* orthorhombic Hg₄PbSeTe₄ (No. 44): r2SCAN meta-GGA hole effective mass (harmonic mean over directions) 2.313 m_0
* α-tungstic oxide (No. 130), under uniaxial strain of +3.6% in the [100] direction: DFT (PBEsol) (remark: doubtful) hole effective mass (harmonic mean over directions) 1.607 m_0
* cubic cesium lead tribromide: r2SCAN meta-GGA hole effective mass (harmonic mean over directions) 0.175 m_0 [experimental value: CsPbBr3 (Pnma): hole mass 0.26 m_e (angle-resolved photoelectron spectroscopy)]
* rhombohedral YMg₂SbO₆ (No. 146), +2.4% [0001]/[11̄00] shear strain: HSE06 hybrid DFT (remark: doubtful) hole effective mass (harmonic mean over directions) 3.347 m_0
* hexagonal SiO₂ (silicon dioxide) (No. 182), -2.4% [0001] uniaxial strain, lateral dimensions fixed: r2SCAN meta-GGA hole effective mass (harmonic mean over directions) 1.645 m_0, energy difference ΔE with respect to the unstrained lattice 7.681 meV/atom, applied uniaxial stress (σ > 0 for tension) -6.101 GPa
* orthorhombic GaNaTe₂ (No. 66): DFT (PBEsol) (remark: doubtful: the gap is so narrow that the bands may be inverted) hole effective mass (harmonic mean over directions) 0.679 m_0
* monoclinic C₁₈H₈N₄O₂ (No. 12), under 1 GPa pressure: rVV10 hole effective mass (harmonic mean over directions) 1.757 m_0
* Rb2PdH6 (Fm-3m), -0.5% biaxial strain in the (001) plane: LDA+SOC (remark: doubtful) hole effective mass (harmonic mean over directions) 1.897 m_0
* Rb4KH5 (R-3m): vdW-DF2 (remark: doubtful) hole effective mass (harmonic mean over directions) 0.991 m_0
* monoclinic Rb₃K₃H₄Br₂ (No. 5): HISS (remark: doubtful) hole effective mass (harmonic mean over directions) 3.013 m_0
* tetragonal NiRb₂Br₅ (No. 107): r2SCAN meta-GGA (remark: doubtful) hole effective mass (harmonic mean over directions) 1.646 m_0
* monoclinic C₂₀H₁₈ (No. 5), (001) biaxial strain, ε = +2.4%: rVV10 hole effective mass (harmonic mean over directions) 3.188 m_0, energy difference ΔE with respect to the unstrained lattice 0.329 meV/atom, ⟨σ∥⟩ (tension positive) 0.244 GPa